{"formula": "GaLu3O6", "sg": "No. 146", "xc": "SevenNet-l3i5 (machine-learned potential)", "incompressibility [GPa]": 156}
{"formula": "Al2O3", "sg": "No. 160", "xc": "PBE+D3(BJ)", "remark": "doubtful: it includes the strain energy of another functional's geometry", "total-energy difference E − E_C2/m [meV/atom]": 72.33}
{"formula": "Mg3CdO4", "sg": "Cm", "xc": "HSE06@PBE", "calculated band-gap energy [eV]": 2.84}
{"formula": "ordered In0.5Ga0.5Se", "case": "atomically thin sheet, +3.2% uniaxial strain along a shortest lattice vector, other dimensions held", "xc": "PBEsol", "remark": "doubtful", "electron affinity χ [eV]": 4.74}
{"formula": "ZrW3C2", "sg": "No. 194", "xc": "BLYP", "remark": "doubtful: it includes the strain energy of another functional's geometry", "formation energy from the elements [eV atom⁻¹]": 0.15}
{"formula": "KY3S3TeSe", "sg": "No. 174", "xc": "HSE06@PBE", "calculated band-gap energy [eV]": 1.83}
{"formula": "ordered Ta0.2Nb0.8C", "sg": "No. 187", "xc": "PBE", "N(E) within ~0.2 eV of E_F [states/eV per atom]": 0.818}
{"formula": "Nb2N", "sg": "No. 164", "xc": "PBE", "ρ [g/cc]": 8.031, "average nearest-neighbor distance [Å]": 2.171, "cell parameter a [Å]": 3.137, "lattice constant c [Å]": 4.848, "mean Nb-site bond distance (CN = 3) [Å]": 2.171, "expt.": "Nb2N (phase not stated): density = 8.33 g/cm³ (300 K, 32.4 at.% N)"}
{"formula": "SnGeSSe", "sg": "R3m", "xc": "LDA", "lowest zone-center optical phonon frequency (negative if imaginary) [cm-1]": 67.40}
{"formula": "KBiO2", "sg": "No. 166", "xc": "PBEsol", "calculated direct band gap [eV]": 1.639}
{"formula": "1T-PtSe2", "sg": "P-3m1", "case": "-4.5% biaxial strain in the (0001) plane, other dimensions held", "xc": "PBE+D3(BJ)", "lowest zone-center optical phonon frequency (negative if imaginary) [cm-1]": 167.3}
{"formula": "Li4Co3OF8", "sg": "No. 8", "xc": "PBEsol", "magnetic moment per atom [μB/atom]": 0.56}
{"formula": "ε-W2C", "case": "-0.75% biaxial strain in the (0001) plane", "xc": "r2SCAN", "out-of-plane strain normal to (0001) [%]": 0.779}
{"formula": "Bi2InSb3Te9", "case": "atomically thin sheet", "xc": "PBEsol", "remark": "doubtful", "E_vac − E_VBM [eV]": 5.04}
{"formula": "ZrSnO4", "sg": "No. 5", "case": "+1.5% biaxial strain in the (001) plane", "xc": "r2SCAN", "strain energy E_s [meV/atom]": 0.148, "mean in-plane stress σ_∥ (positive = tensile) [GPa]": 0.287}
{"formula": "Ni4Hg3Sn3", "sg": "No. 10", "xc": "PET-OMat-S (machine-learned potential)", "incompressibility [GPa]": 94}
{"formula": "KSrHfBiO6", "sg": "No. 216", "xc": "PBE", "volume [Å^3/atom]": 14.6}
{"formula": "rock-salt CrN", "sg": "Fm-3m", "xc": "PBE", "remark": "not the ground state; doubtful", "volume [Å^3/atom]": 9.0, "expt.": "volume = 8.92 Å³/atom (diffraction)"}
{"formula": "La2YLuO6", "sg": "No. 156", "xc": "LDA", "calculated direct band gap [eV]": 3.437}
{"formula": "CuAgO", "sg": "No. 216", "xc": "AM05", "remark": "doubtful", "N(E) within ~0.2 eV of E_F [states/eV per atom]": 0.817}
{"formula": "AlBN2", "sg": "No. 38", "case": "at 6 GPa", "xc": "PBE+D3(BJ)", "maximum distance from B to its first-shell neighbors [Å]": 1.576, "volumetric change [%]": -10.27}
{"formula": "ordered CdSe0.75S0.25", "sg": "No. 215", "xc": "Stillinger-Weber (force field)", "volume [Å^3/atom]": 26.9}
{"formula": "ordered Cd0.6Zn0.2Hg0.2Se0.2Te0.8", "sg": "No. 21", "xc": "r2SCAN", "formation energy from the elements [eV atom⁻¹]": -0.52}
{"formula": "chalcopyrite AgAlTe2", "case": "on the lattice of AgGaTe2", "xc": "HSE06@PBE", "calculated band-gap energy [eV]": 2.00, "expt.": "unstrained AgAlTe2 (I-42d): band gap = 2.3 eV"}